First-principles data

DFT-PBEsol run on HfTi2CN2 (0 1 0) surface [Imm2], 8.7 Å thick film finished: surface energy per unit area = 1.60 J/m^2
DFT-PBE run on Heusler SnAg2Li (1 1 0) surface, 9.3 Å thick film finished: electronic DOS in a window of about ±0.2 eV centered on the Fermi energy = 0.283 states/eV per atom
DFT-PBE run on Ni2Si [Fm-3m] finished: cell parameter a = 5.319 Å, crystal density = 6.422 g cm⁻³, mean nearest-neighbour distance = 2.303 Å, shortest interatomic distance = 2.303 Å [experiment: Ni2Si (orthorhombic, Pnma): density = 7.4 g/cm³ (298 K)]
DFT-PBEsol run on ordered InP0.5As0.5 (11-20) surface [P3m1], 4.2 Å thick film finished: valence band maximum below the vacuum level = 5.44 eV
PET-OMat-S (machine-learned potential) run on ScLiSn [F-43m], neutral Sc-on-Sn antisite, 24-atom cell, from the pure elements finished: defect formation enthalpy ΔHf = 4.08 eV
DFT (LDA) run on GaSb (1 1 0) surface, 6.6 Å thick film (remark: doubtful: the gap is so narrow that the bands may be crossed or inverted) finished: computed minimum vertical band gap = 0.442 eV [experiment: bulk GaSb (F-43m): band gap = 0.8 eV (80 K, optical absorption edge)]
revPBE run on Co2Ir (1 0 0) surface [Immm], 6.4 Å thick film (remark: doubtful: it includes the strain energy of another functional's geometry) finished: surface energy per unit area = 2.63 J/m^2
HSEsol run on SnGeSe2 [Pmc21], sheet, 2 layers finished: computed band gap = 1.28 eV
DFT-PBEsol run on Si3CGe2 [P3m1], neutral Si self-interstitial (Si_i), 24-atom supercell, elemental reference states finished: defect formation enthalpy ΔHf = 0.46 eV
DFT-PBE run on TaNa4Sb3O12 [P-1] finished: formation energy from the elements = -1.84 eV atom⁻¹
DFT-r2SCAN run on CdMg2Se2S [Cmc2_1], As at the Se position (As_Se), 8.33% As-doped finished: net spin magnetic moment per cell = 0.997 μ_B, largest local magnetic moment (spin contribution) = 0.328 μ_B
DFT (LDA) run on Ni3Co (0001) surface [P6_3/mmc], 6.0 Å thick film finished: workfunction = 5.32 eV
HSE06@PBE run on Al3GaIn2N6 [P31m] finished: computed band gap = 2.54 eV
MACE-MPA-0+D3(BJ) (machine-learned potential) run on 2H-SnS2 [P-3m1] finished: atomic volume = 22.2 Å³ per atom
DFT-PBEsol run on Ta2O5 [Pbam], Hf at the Ta position (Hf_Ta), substituted fraction x = 1/8 (remark: doubtful: the moment doesn't fit the electron count, so bands are partly filled on this k-mesh) finished: net spin magnetic moment per cell = 0.580 μ_B, largest local magnetic moment (spin contribution) = 0.113 μ_B
DFT-r2SCAN run on Sn2Hf [P6_222] finished: electronic DOS in a window of about ±0.4 eV centered on the Fermi energy = 0.382 states/eV per atom
DFT-PBEsol run on Sc2O3 [R-3c] finished: formation energy from the elements = -3.63 eV atom⁻¹ [experiment: Sc2O3 (Ia-3): formation enthalpy = -455.6 kcal/mol (298 K)]
PET-MAD-S 1.6 (machine-learned potential) run on ordered Sc0.5In0.5N [P4/mmm] finished: frequency of the lowest Γ-point optical mode (negative values denote imaginary frequencies) = 169.5 cm-1
PBE+D3(BJ) run on rhombohedral Sb2Se3, neutral H at an interstitial site (H_i), 35-atom supercell finished: largest host-atom relaxation distance = 0.146 Å
DFT-PBE run on Na4H3F (1 1 0) surface [P4/mmm], 9.6 Å thick film finished: film thickness (nucleus to nucleus) = 7.298 Å, shortest interatomic distance = 2.336 Å
DFT-r2SCAN run on wurtzite GaAs [P63mc], (10-10) surface, 7.0 Å film finished: valence band maximum below the vacuum level = 5.20 eV [experiment: GaAs (F-43m): ionisation energy = 5.4 eV]
LAK run on ordered BiSBr0.75Cl0.25 [Pm] finished: conduction-band effective mass = 0.47 m_e
DFT-PBEsol run on α-TiO (1 0 0) surface [C2/m], 14.1 Å thick film finished: workfunction = 2.71 eV [experiment: TiO (phase not stated): work function = 4.7 eV (photoemission spectroscopy)]
DFT-PBEsol run on PdPtFe2 [I4/mmm], neutral Pd vacancy (V_Pd), 32-atom supercell finished: electronic DOS in a window of about ±0.4 eV centered on the Fermi energy = 0.765 states/eV per atom, spin polarisation of the electronic states near the Fermi level = -52.68 %, net spin magnetic moment per cell = 53.05 μ_B, largest local magnetic moment (spin contribution) = 2.987 μ_B